Simulation summary

Q: What does r2SCAN+D3(BJ) give for a two-dimensional structure of AsPTe3 (C2/m, No. 12) (3 ML)?
A: The ionization potential is 4.57 eV.

Task: estimate the RPBE+D3 result for a C(111) slab (Fd-3m, No. 227) (d_slab = 10.3 Å, hydrogen termination).
Answer: ionization potential 3.50 eV

Q: What does PBEsol give for an ordered Ga0.5Al1.5O3(11-20) slab (R-3, No. 148) (4.8-Å-thick slab)?
A: The ionization potential is 6.91 eV.

Task: estimate the PBE result for a two-dimensional structure of ordered WTe1.25Se0.75 (remark: doubtful).
Answer: ionization potential 4.68 eV

Q: What does PBE+D3(BJ) give for a two-dimensional structure of As2Se3 (P2_1/c, No. 14) (1L)?
A: The ionization potential is 5.22 eV.

Q: What does PBEsol give for the (001) surface of AgTaS3 (Pnma) (18.4 Å film)?
A: The ionization potential is 5.69 eV.

Q: What does PBE0@PBE give for an ordered PbS0.25Se0.5Te0.25(100) slab (C2/m, No. 12) (14.2-Å-thick slab)?
A: The ionization potential is 5.91 eV.

Task: estimate the PBE result for a beta-Si3N4(0001) slab (5.9-Å-thick slab).
Answer: ionization potential 6.14 eV

Q: What does rSCAN give for a slab cut parallel to the (010) plane of PbTe (thickness t ≈ 8 Å)?
A: The ionization potential is 5.00 eV.

Task: estimate the HSE06 result for a TiRuTe(110) slab (F-43m, No. 216) (10.7-Å-thick slab).
Answer: ionization potential 4.38 eV

Task: estimate the SCAN result for a Sr3As4(010) slab (Fdd2, No. 43) (4.4-Å-thick slab).
Answer: ionization potential 3.51 eV

Q: What does revPBE give for an ordered Hf0.5Zr0.5O2(001) slab (P2_1/m, No. 11) (14.3-Å-thick slab) (remark: doubtful: the cells may differ in a second way, such as a distortion that only some of them made, so their differences needn't come from the stated change)?
A: The ionization potential is 5.69 eV.

Q: What does HSE06@PBE give for a two-dimensional structure of ZrSSe (P3m1, No. 156) (2 ML)?
A: The ionization potential is 6.30 eV.

Task: estimate the PBEsol result for a two-dimensional structure of ordered HfPtSe0.5S3.5 (remark: doubtful).
Answer: ionization potential 6.03 eV

In experiments on GeSe (orthorhombic (GeS-type, Pnma)), the ionisation energy is 5.47 eV (photoemission).
Q: What does LDA give for a two-dimensional structure of alpha-GeSe (Pnma, No. 62) (3 ML)?
A: The ionization potential is 4.48 eV.

Q: What does r2SCAN+rVV10 give for a two-dimensional structure of CrOCl (Pmmn, No. 59) (1L)?
A: The ionization potential is 6.44 eV.

Task: estimate the rev-vdW-DF2 result for a PbFBr(100) slab (P4/nmm, No. 129) (10.4-Å-thick slab).
Answer: ionization potential 6.21 eV

Task: estimate the LDA result for a LiZnSb(11-20) slab (P6_3mc, No. 186) (6.5-Å-thick slab).
Answer: ionization potential 4.63 eV

Experimentally, the (110) surface of InSb (F-43m) has an ionisation energy of 4.84 eV (single crystal, (110) face, 1x1 surface).
Q: What does PBE give for an InSb(110) slab (11.7-Å-thick slab)?
A: The ionization potential is 4.53 eV.

Q: What does PW91 give for an AgBiS2(11-20) slab (R-3m, No. 166) (4.0-Å-thick slab)?
A: The ionization potential is 4.88 eV.

Task: estimate the LAK result for a CuPt-ordered In0.5Al0.5P(11-20) slab (R3m, No. 160) (8.1-Å-thick slab).
Answer: ionization potential 5.92 eV

Experimentally, GaSe (phase not stated) has an ionisation energy of 5.4 eV.
Q: What does PBE+D3(BJ) give for a two-dimensional structure of 3R-GaSe (3 ML)?
A: The ionization potential is 5.32 eV.

Q: What does HSE06@PBE give for the (110) surface of Pb2SSe (P4mm) (18.4 Å film)?
A: The ionization potential is 4.81 eV.

Q: What does PBE+D3(BJ) give for an In2GaP3(100) slab (I-4m2, No. 119) (8.1-Å-thick slab)?
A: The ionization potential is 5.20 eV.

Q: What does PW91 give for a Sc2O3(11-20) slab (R3m, No. 160) (6.8-Å-thick slab)?
A: The ionization potential is 5.11 eV.

Task: estimate the r2SCAN+rVV10 result for a two-dimensional structure of NbOI2 (C2, No. 5) (2 ML).
Answer: ionization potential 5.51 eV

Task: estimate the LDA result for a sheet of SnGeSeS.
Answer: ionization potential 4.91 eV

Task: estimate the WC result for a LaSi2NbO8(100) slab (I-4m2, No. 119) (6.9-Å-thick slab).
Answer: ionization potential 7.15 eV

Q: What does PBE+D3 give for a wurtzite CuH(10-10) slab (7.3-Å-thick slab)?
A: The ionization potential is 4.34 eV.

Q: What does LDA give for a sheet of Al5GaTe2Se4 (remark: doubtful)?
A: The ionization potential is 5.89 eV.

Task: estimate the HSE06@PBE result for the (110) surface of zinc-blende MgSe (F-43m) (10.5 Å film).
Answer: ionization potential 6.85 eV

Q: What does PBE+D3(BJ) give for a two-dimensional structure of 12R-PbI2 (R-3m, No. 166) (3 ML)?
A: The ionization potential is 6.15 eV.